Compound	Space group	System	expt.	Theory	Remark	Result
La$_{6}$CuAuGa$_{4}$	I4/mmm	-	-	rVV10	-	calculated bandgap energy 0.00 eV
SrAg$_{5}$	F$\bar{4}$3m	at 2 GPa	-	HISS	-	calculated bandgap energy 0.00 eV
Na$_{2}$SiP$_{2}$	Ibam	-	-	r2SCAN meta-GGA	-	electron effective mass 0.65 m_e
K$_{2}$RhO$_{2}$F	P$\bar{3}$m1	-	-	HSE06 hybrid DFT	-	average volume per atom 13.8 Å^3/atom
Hf3S3SeTe2	P31m	-	-	r2SCAN+D3(BJ)	-	a-axis lattice constant 6.516 Å; lattice parameter c 6.328 Å; ρ$_{calc}$ 6.893 g/cm³; nearest-neighbor distance averaged over all atoms 2.630 Å
Li$_{2}$SiS$_{3}$	Imm2	-	-	HSE06 hybrid DFT	-	calculated direct band gap 2.664 eV
NbFeCoSi	F$\bar{4}$3m	-	-	BEEF-vdW	-	average volume per atom 12.7 Å^3/atom
MgHg$_{2}$S$_{3}$	Cc	-	-	DFT (PBEsol)	-	transverse wave speed c$_{T}$ in a polycrystalline solid 1.659 km s⁻¹; Debye temperature from elastic constants 192.2 K
Ba2RuZnO6	Fm-3m	+2% uniaxial strain along [111]	-	r2SCAN meta-GGA	not the ground state; without LO-TO splitting	top zone-centre optical mode 706 cm^-1
In$_{4}$AsSb$_{3}$	P$\bar{4}$m2	-	-	TM	-	calculated bandgap energy 0.00 eV
Mn$_{2}$FePb	P4/mmm	-	-	DFT (PBEsol)	-	transverse wave speed c$_{T}$ in a polycrystalline solid 2.341 km s⁻¹; Debye temperature from elastic constants 317.5 K
Cd$_{3}$Hg$_{5}$S$_{6}$Se$_{2}$	P3m1	-	-	HSE06 hybrid DFT	-	calculated bandgap energy 0.44 eV
Zr$_{3}$S$_{5}$Te	P31m	-	-	DFT-LDA	doubtful: the gap is so narrow that the bands may be inverted	electron effective mass 0.46 m_e
TaZnRhAl	F$\bar{4}$3m	-	-	DFT (PBEsol)	-	wavenumber of the lowest-lying optical phonon at the Brillouin zone centre (negative if imaginary) 123.5 cm^-1
LaAlSn$_{2}$	P$\bar{3}$m1	-	-	DFT (PBEsol)	without LO-TO splitting	top zone-centre optical mode 247 cm^-1
In$_{2}$Ga$_{2}$TeSe$_{5}$	Cm	-	-	rVV10	-	formation energy per atom -0.46 eV atom⁻¹
MgY$_{2}$Ir$_{2}$	Immm	at 1.5 GPa	-	r2SCAN meta-GGA	-	electronic density of states near the Fermi level (within about 0.2 eV) 0.447 states/eV per atom
Ni$_{2}$CuAl	I4/mmm	-	Ni2CuAl (alloy, Pm-3m): formation enthalpy = -155.6 kJ/mol, or -0.4032 eV/atom (high-temperature direct reaction calorimetry)	r2SCAN meta-GGA	-	formation energy per atom -0.38 eV atom⁻¹
Ir6Zn3AlGa2	Immm	-	-	SevenNet-l3i5 (machine-learned potential)	-	bulk modulus 204 GPa
Be$_{2}$Zn$_{4}$S$_{5}$Se	P3m1	-	-	MACE-MPA-0 (machine-learned potential)	-	average volume per atom 18.9 Å^3/atom
Be$_{2}$Si$_{2}$PBi$_{3}$	C2	-	-	r2SCAN-L	-	electron effective mass 0.36 m_e
ZrAgZn	P$\bar{6}$m2	-	-	r2SCAN meta-GGA	-	mean magnitude of the group velocity on the Fermi surface 4.208 10⁵ m/s; intraband plasma frequency ω$_{p}$ (isotropic average) 4.604 eV; intraband plasma energy for polarisation parallel to the basal plane 2.888 eV; unscreened plasma frequency along c 6.850 eV; directionally averaged resistivity–mean free path product 12.34 10⁻¹⁶ Ω m²; bulk resistivity × MFP, basal plane 25.60 10⁻¹⁶ Ω m²
RbMgAs$_{3}$O$_{6}$	R3	-	-	r2SCAN meta-GGA	-	static relative permittivity 6.6
Fr$_{2}$MoAgBr$_{6}$	Fm$\bar{3}$m	-	-	DFT (PBEsol)	without LO-TO splitting	top zone-centre optical mode 210 cm^-1
Hg$_{2}$Zn$_{2}$Se$_{3}$Te	R3m	-	-	HSE06 hybrid DFT	-	electron effective mass 0.06 m_e
Sc$_{2}$WMo	P4mm	-	-	r2SCAN+SOC	-	average volume per atom 19.6 Å^3/atom
Ga$_{3}$AlP$_{3}$Sb	Cm	-	-	DFT (PBEsol)	without LO-TO splitting	top zone-centre optical mode 412 cm^-1
Cu$_{3}$YAl$_{2}$O$_{6}$	C2/m	-	-	DFT (PBEsol)	-	electron effective mass 0.65 m_e
Sc$_{3}$CuGa$_{5}$	P$\bar{6}$2m	-	-	r2SCAN+D3(BJ)	-	formation energy per atom -0.67 eV atom⁻¹
KRbI$_{2}$BrCl	P1	-	-	r2SCAN meta-GGA	-	mean high-frequency relative permittivity 3.176; isotropically averaged refractive index n(λ → ∞) 1.782
Na6S2Se	I4/mmm	-	-	r2SCAN meta-GGA	-	mean phonon thermal conductivity κ$_{ph}$ at a temperature of 300 K 3.550 W/m-K; κ$_{lat}$ ⊥ c at 300 K 3.853 W/m-K; c-axis κ$_{lat}$ at 300 K 2.943 W/m-K; κ$_{l}$,avg (300 K, no isotope scattering) 3.571 W/m-K
Sc$_{3}$Pd$_{2}$Ni	P4/mmm	-	-	DFT (PBEsol)	-	formation energy per atom -0.76 eV atom⁻¹